We ran r2SCAN on Os-189 Mossbauer data on OsSeS in No. 14 and found that its eQV_zz(Os) is 8.83 mm/s, its EFG Vzz (Os) is 12.4 ×10²¹ V/m² and its electric field gradient asymmetry η at the osmium nucleus is 0.93.
When intermetallic FeCu4Zn5 in No. 123 is calculated with r2SCAN+SOC, the Fe orbital moment for magnetization along the c axis is 0.056 μ_B and the orbital moment of Fe for a-axis magnetisation is 0.061 μ_B.
When Au-197 Mossbauer data on intermetallic CuAu2 in No. 139 is calculated with r2SCAN, the Au Mössbauer ΔEQ is 0.45 mm/s, the EFG Vzz (Au) is 4.22 ×10²¹ V/m² and the electric field gradient asymmetry η at the gold nucleus is 0.00.
We ran r2SCAN+rVV10 with HSE06 band edges on a magnesium atom occupying a copper lattice site in I-copper tungsten sulfide and found that its acceptor ionization energy (0/-) is 2.25 eV and its Ec − ε(0/-) is 0.08 eV.
When intermetallic FeRh6Ga in No. 12 is calculated with r2SCAN+SOC, the m_orb(Fe) for M ∥ b is 0.056 μ_B and the orbital magnetic moment of iron with spins along [−0.13 0 1] is 0.060 μ_B.
We ran r2SCAN on Au-197 Mossbauer data on praseodymium gold germanide (PrAuGe) in No. 186 and found that its Au Mössbauer ΔEQ is 4.04 mm/s, its EFG Vzz (Au) is 38.1 ×10²¹ V/m² and its electric field gradient asymmetry η at the gold nucleus is 0.00.
We ran r2SCAN with HSE06 band edges on Fe on Hf's site in Bi6HfO8(PO4)2 in C2 (remark: further charges may be stable) and found that its Ec − ε(-/2-) is 0.74 eV.
We ran r2SCAN shifted to the HSE06 gap on sodium gallium germanide (NaGaGe) in No. 194 and found that its direct absorption coefficient at 589 nm is 44 per μm.
We ran HSE06+SOC on Ge4SiS6 in Cc and found that its S_undoped(900 K) with DOS scattering is -592 uV/K.
When zinc-blende GaSb in F-43m is calculated with revTPSS, the E_f is -0.1 eV atom⁻¹. Measurements on GaSb (F-43m) find a formation enthalpy of -41.9 kJ/mol.
We ran r2SCAN+rVV10 on In4SnGeSe8 in R3m and found that its elastic modulus c44 is 1.8 GPa.
We ran GW (G0W0 from r2SCAN) on intermetallic NbCoSn in No. 216 and found that its quasiparticle residue at the top of the valence band is 0.69, its computed band gap including spin-orbit coupling is 1.14 eV and its computed smallest direct gap including spin–orbit coupling (SOC) is 1.57 eV.
When I4/mcm Nb5Si3(100) on Ia-3 In2O3(100) is calculated with r2SCAN+rVV10, the interfacial dipole energy is -0.96 eV.
We ran r2SCAN+rVV10 shifted to the HSE06 gap on rubidium silver gold chloride (Rb2AgAuCl6) in No. 139 and found that its direct absorption coefficient at 589 nm is 36 per μm.
When intermetallic MnNiIr2 in No. 123 is calculated with r2SCAN, the EFG Vzz (Mn) is -0.97 ×10²¹ V/m², the magnitude of CQ(Mn) is 7.74 MHz and the highest-frequency Mn NQR line is 2.32 MHz.
When TiTe in Pnma is calculated with r2SCAN+SOC, the magnetocrystalline anisotropy constant is 0.10 MJ/m³ and the magnetic anisotropy energy (MAE) is 0.029 meV per magnetic atom.
When manganese cobalt antimonide (MnCoSb) in No. 129 is calculated with r2SCAN+SOC, the magnetocrystalline anisotropy constant is 0.17 MJ/m³, the magnetic anisotropy energy (MAE) is 0.027 meV per magnetic atom, the anisotropy field Ba is 0.37 T, the dimensionless magnetic hardness (κ) is 0.39 and the BH_max limit is 237 kJ/m³.
When BiCuO2 in P21/m is calculated with GW (G0W0 from r2SCAN), the computed smallest valence-to-conduction band separation at the same k-point is 2.07 eV, the computed band gap including spin-orbit coupling is 1.70 eV and the computed smallest direct gap including spin–orbit coupling (SOC) is 1.98 eV.
When the 193Ir Mössbauer spectrum of CoGa2IrO8 in Cmmm is calculated with r2SCAN, the Ir Mössbauer ΔEQ is -5.66 mm/s, the EFG Vzz (Ir) is -36.0 ×10²¹ V/m² and the electric field gradient asymmetry η at the iridium nucleus is 0.34.
When holes in Ba3Cd2Sb4 in C2/m is calculated with r2SCAN+SOC (remark: The undoped crystal's own electrons and holes change the coefficient by 10 μV/K or more up to 10²⁰ per cm³ at 300 K, up to 10²⁰ at 600 K and up to 10²¹ at 900 K, and the second set's often at heavier doping and lower temperature too. Those values, of which some even have their sign reversed, hang on the overlap, and on giving electrons and holes the same relaxation time. r2SCAN can close a real gap. HSE06 gives these bands no gap), the peak relaxation-time-normalized power factor at 300 K is 2.5 ×10¹⁰ W/(m K² s).
When HfTa(PO4)3 in R3c (at 300 K) is calculated with r2SCAN, the median speed of heat-carrying phonons is 2.6 km s⁻¹.
When Sr2Ni15Zn2 in R-3m is calculated with r2SCAN+SOC, the Sr orbital moment for magnetization along the c axis is -0.002 μ_B and the orbital moment of Sr for a-axis magnetisation is -0.001 μ_B.
When intermetallic Pt2Ag3Au2 in No. 12 is calculated with r2SCAN, the EFG Vzz (Pt) is 2.92 ×10²¹ V/m², the electric field gradient asymmetry η at the platinum nucleus is 0.62, the EFG Vzz (Au) is -5.91 ×10²¹ V/m², the electric field gradient asymmetry η at the gold nucleus is 0.45, the magnitude of CQ(Au) is 78.1 MHz and the highest-frequency Au NQR line is 40.4 MHz.
We ran r2SCAN on La2ZrIrP2O2 in No. 115 and found that its EFG Vzz (Ir) is 15.6 ×10²¹ V/m², its electric field gradient asymmetry η at the iridium nucleus is 0.00, its magnitude of CQ(Ir) is 309 MHz and its highest-frequency Ir NQR line is 154 MHz.